Calculated properties

When Zn2In2S5 (P63mc) is measured, the optical gap is 2.65 eV (hexagonal, 77 K, from fundamental absorption edge). When Zn2In2S5 [P63mc] is calculated with DFT-HSE06, the calculated band gap is 0.86 eV.
We ran DFT-HSE06 on K₂FeF₅·H₂O [C2/c] and found that its calculated band gap is 5.13 eV.
We ran DFT-r2SCAN on CaYGa [Pnma] and found that its calculated band gap is 0.00 eV.
We ran DFT-HSE06 on PdCr₃Te₈ [R3̄m] and found that its calculated band gap is 0.00 eV.
We ran DFT-HSE06 on CuMnIn₂Te₄ [I4̄2m] and found that its calculated band gap is 0.00 eV.
We ran DFT-HSE06 on RbKSn₂As₂ [P3m1] and found that its calculated band gap is 0.84 eV.
When ThRu₂SiC [Cmcm] is calculated with DFT-HSE06, the calculated band gap is 0.00 eV.
When PbMnPuO6 [P-31c] is calculated with DFT-HSE06, the calculated band gap is 1.93 eV.
We ran DFT-HSE06 on Ba6P2N [P21/c] and found that its calculated band gap is 0.24 eV.
When AgAlSnTe₄ [I4̄] is calculated with DFT-HSE06, the calculated band gap is 1.19 eV.
When FeSn₂O₂Cl₂ [C2/m] is calculated with r²SCAN+U+rVV10, the calculated band gap is 2.39 eV.
When K₃Ir(CN)₆ [Pbcn] is calculated with DFT-HSE06, the calculated band gap is 6.97 eV.
When Bi₄Ir₆O₁₉ [I23] is calculated with DFT-HSE06, the calculated band gap is 0.52 eV.
Experimentally, Tm2O3 (Ia-3) has a band gap of 5.48 eV (optical spectra). We ran DFT-HSE06 on C-type thulium(III) oxide (remark: 4f levels left out) and found that its calculated band gap is 5.63 eV.
When Sr₇CaIr₂O₁₂ [R32] is calculated with DFT-HSE06, the calculated band gap is 1.38 eV.
When Li4U3TiS8 [R-3m] is calculated with DFT-HSE06, the calculated band gap is 0.00 eV.
When LiGeSe [R-3m] is calculated with DFT-HSE06, the calculated band gap is 0.00 eV.
When Na₆HfO₅ [I4mm] is calculated with DFT-HSE06, the calculated band gap is 4.05 eV.
We ran DFT-r2SCAN on Mg₂NiGe₂ [C2/m] and found that its calculated band gap is 0.00 eV.
We ran DFT-HSE06 on FePdPt2 [P4/mmm] and found that its calculated band gap is 0.00 eV.
When C₉H₁₁Cu₂N₁₅ [P1̄] is calculated with DFT-HSE06, the calculated band gap is 3.13 eV.
We ran DFT-HSE06 on Ba6As3P [P21/c] and found that its calculated band gap is 1.29 eV.
When FrCoF₆ [P1̄] is calculated with DFT-HSE06, the calculated band gap is 2.86 eV.
We ran DFT-HSE06 on Rb₂K₂HgAs₂ [R3̄m] and found that its calculated band gap is 1.33 eV.
We ran DFT-HSE06 on NaNiZr2F11 [C2/m] and found that its calculated band gap is 6.55 eV.
We ran DFT-r2SCAN on Ca₂ZnSn [P2₁/m] and found that its calculated band gap is 0.00 eV.
We ran r²SCAN+U on CsCr(PO₄)₂ [P3̄] and found that its calculated band gap is 0.00 eV.
When Ca₃Au₈Sn [R3m] is calculated with DFT-HSE06, the calculated band gap is 0.00 eV.
When NaRuO2 [C2/m] is calculated with DFT-r2SCAN, the calculated band gap is 0.00 eV.
When SrMgZnF6 [P-31c] is calculated with DFT-HSE06, the calculated band gap is 7.86 eV.
Experimentally, Zn2GeO4 (R-3) has a band gap of 4.4 eV (powder, diffuse reflectance). When Zn2GeO4 [P4122] is calculated with DFT-HSE06, the calculated band gap is 3.74 eV.
When CuMnSe₂ [P4̄2m] is calculated with DFT-HSE06, the calculated band gap is 0.00 eV.